We ran PBEsol+DMFT at 600 K with a fixed double counting, paramagnetic on Y2Ni12Ge7 (P-6) and found that its paramagnetic DMFT band gap is 0.0 eV, its m*/m_band (DMFT) is 1.27, its DMFT-calculated electronic heat capacity coefficient per f.u. is 27.3 mJ/(mol K²), its largest equal-time local moment ⟨m_z²⟩^(1/2) from dynamical mean-field theory (DMFT) is 1.00 μ_B and its largest PM-state long-lived site magnetic moment along one axis calculated with DMFT is 0.06 μ_B. We ran r²SCAN+U+rVV10 on NdCu3Fe4O12 (neodymium copper iron oxide) (Im-3) and found that its volume per atom is 10 Å3/atom. When it is measured, the volume is 10.06 Å³/atom (100 K, diffraction). When Li6O(AsO4)Cl (F-43m) is calculated with r²SCAN, the density is 2.63 g/cm³, the energy above the convex hull of competing phases is 21 meV/atom and the atomisation energy per atom is 4.18 eV per atom. We ran HSE on YInO3 (yttrium indium oxide) (P6_3cm) and found that its calculated direct band gap is 3.91 eV, its density is 6.00 g/cm³ and its energy above the convex hull of competing phases is 1 meV/atom. When SrCaGe (strontium calcium germanide) (Pnma) is calculated with r²SCAN, the modulus of rigidity (G) is 24 GPa and the Young's modulus E is 60 GPa. When In3AsTe3 (Cm) is calculated with r²SCAN+rVV10, the ΔEf is -0.4 eV per atom. We ran r²SCAN on the (0001) surface plane of Ni-In compound Ni5In (P6/mmm) (remark: perhaps lowered by a distortion) and found that its surface energy γ is 1.8 J/m^2. We ran r²SCAN on the (111) surface of LaNiGe3 (Cmmm) (no spin) and found that its surface energy γ is 1.1 J/m^2. We ran r²SCAN on the (100) surface of CaY2O4 (Pnma) and found that its surface energy γ is 1.1 J/m^2. When Mg4CdS5 (magnesium cadmium sulfide) (R3m) is calculated with HSE, the ΔEf is -1.4 eV per atom. When Na2GaH5 (sodium gallium hydride) (I4_1/amd) is calculated with HSE, the calculated direct band gap is 5.21 eV. We ran HSE on Sr5Bi2Te2Se6 (P-3m1) and found that its calculated direct band gap is 1.25 eV. When C2H4O2SeS (Pc) is calculated with r²SCAN+D4, the density is 2.46 g/cm³ and the energy above the convex hull of competing phases is 319 meV/atom. We ran r²SCAN on K2Na2Gd4Nb2O13 (C2/c) and found that its volume per atom is 15 Å3/atom. As measured, it has a volume of 14.74 Å³/atom (294 K, diffraction). When wakefieldite (YVO4) is calculated with the RPA on formation and cohesion (on r²SCAN's orbitals), the compound formation energy from RPA total energies is -3.17 eV per atom. When Bi3SeS2 (P-3m1) is calculated with r²SCAN+D4, the ΔEf is -0.3 eV per atom.